Calculated properties

copper gallium oxide [Fdd2]; GGA-PBEsol; atomic volume 11.7 A^3/atom [measured: CuGaO2 (R-3m): volume 11.32 Å³/atom (diffraction)]
MnCo₂Pb [Fm3̄m], -0.75% uniaxial strain along [001]; SevenNet-0 (machine-learned potential); strain energy E_s 0.136 meV atom⁻¹; uniaxial stress (tension positive) -0.415 GPa
cesium orthovanadate [Imm2], on the lattice of Cs3TaO4; LAK (remark: doubtful); reciprocal of the direction-averaged inverse hole effective mass 4.813 m0
AlMo₈ [I4/mmm]; GGA-PBEsol; density of states within about 0.2 eV of the Fermi energy 0.551 states/eV per atom; isotropic shear modulus μ (Hill approximation) 112.4 GPa; Hill Young's modulus E_H 293.8 GPa; elastic stiffness constant C11 410.6 GPa; elastic stiffness constant C12 171.8 GPa; elastic stiffness constant C13 165.4 GPa
PbSnBi₂ [Fm3̄m]; r²SCAN; density ρ 10.26 g cm⁻³; average nearest-neighbor distance 3.394 Å; a-axis length 7.839 Å; average Pb-site bond length (8 nearest neighbors) 3.394 Å
Ti4Ge2SnPb [P2/m]; MS0; atomic volume 19.3 A^3/atom
KLaSn₂O₆ [I4̄2m], +2% biaxial strain in the (001) plane, other dimensions held; MACE-MPA-0 (machine-learned potential); strain energy E_s 9.792 meV atom⁻¹; half-trace of the in-plane stress tensor (compression negative) 5.458 GPa
Pd₄Co₅ [I4/mmm], no spin; DFT-LDA; calculated band gap 0.00 eV
TaCoNi₂ [Amm2], +3% biaxial strain in the (001) plane; GGA-PBEsol; optical reflectivity at a wavelength of 589 nm 62.31 %; index of refraction at 193 nm 1.126
ZnN₆ [C2], +1.6% biaxial strain in the (010) plane; GGA-PBEsol (remark: doubtful); electron band mass 1.27 m0
NaLaZr2O6 [R3], on the lattice of NaLaTi2O6; r²SCAN; electron band mass 1.71 m0
ordered In₀.₅Al₀.₅BN₂ [P3m1]; r²SCAN (remark: doubtful); static dielectric constant 13.4